Simulation summary

Crystal & Symmetry & System & Functional & Result & expt. \\
\hline
Ruddlesden–Popper Sr3Ti2O7 & I4/mmm & Ir substituting for Sr (9-fold site), 1 in 12 & HSE06 & lattice constant a 3.900 Å; lattice constant c 20.26 Å; change in volume per atom 0.237 % & - \\
In$_2$PtHf$_6$ & P$\bar{6}$2m & - & r2SCAN & lattice constant a 8.067 Å; lattice constant c 3.416 Å & - \\
CdCs$_3$Br$_5$ & I4/mcm & - & r2SCAN & lattice constant a 9.630 Å; lattice constant c 15.99 Å & a = 9.563, c = 15.862 Å (diffraction) \\
titanite-type CaGe$_2$O$_5$ & C2/c & Au at the Ge position (Au$_\text{Ge}$) (4-fold site), on 1 of 8 sublattice sites & HSE06 & lattice constant a 6.465 Å; lattice constant b 9.008 Å; lattice constant c 6.941 Å; change in volume per atom 1.834 % & - \\
orthorhombic TiYO$_3$ & - & Pt at the Ti position (Pt$_\text{Ti}$), on 1 of 8 sublattice sites & r2SCAN & lattice constant a 5.622 Å; lattice constant b 7.876 Å; lattice constant c 5.314 Å; mean distance from the doped site to its 6 nearest neighbours 2.316 Å; change in volume per atom 2.230 % & - \\
SmCa$_4$B$_3$O$_{10}$ & Cm & La at the Ca position (La$_\text{Ca}$) (site 1 of 2), on 1 of 8 sublattice sites & PBEsol & lattice constant a 8.149 Å; lattice constant b 16.05 Å; lattice constant c 3.589 Å; mean distance from the doped site to its 6 nearest neighbours 2.408 Å; change in volume per atom 3.063 % & - \\
Cu$_6$PdAg$_9$ & R3m & intermediate pair configuration & r2SCAN & lattice constant a 5.604 Å; lattice constant c 53.20 Å; shortest distance between the two Pd atoms 4.051 Å & - \\
GaPt$_7$Ca$_2$P$_3$ & F222 & S at the P position (S$_\text{P}$) (4-fold site), on 1 of 12 sublattice sites & r2SCAN & lattice constant a 5.661 Å; lattice constant b 5.664 Å; lattice constant c 27.22 Å; mean distance from the doped site to its 4 nearest neighbours 2.383 Å; change in volume per atom 0.192 % & - \\
Hg$_3$STe$_2$ & Cm & - & r2SCAN & lattice constant a 7.740 Å; lattice constant b 13.49 Å; lattice constant c 7.368 Å & - \\
Mo$_3$WSe$_3$Te$_5$ & P1 & Sb at the Te position (Sb$_\text{Te}$) (site 2 of 5), on 1 of 10 sublattice sites & r2SCAN+rVV10 & lattice constant a 3.462 Å; lattice constant b 5.999 Å; lattice constant c 14.04 Å; mean distance from the doped site to its 3 nearest neighbours 2.771 Å; change in volume per atom -0.844 % & - \\
Hf3RhCo2 & Cmmm & - & r2SCAN & lattice constant a 4.491 Å; lattice constant b 13.39 Å; lattice constant c 3.172 Å; density 13.16 g/cm³; mean distance to the nearest neighbour 2.706 Å; shortest distance between two atoms 2.689 Å & - \\
B2 RuV & - & K at the vanadium position (K$_\text{V}$), on 1 of 16 sublattice sites & r2SCAN & lattice constant a 3.014 Å; mean distance from the doped site to its 8 nearest neighbours 2.788 Å; change in volume per atom 2.794 % & - \\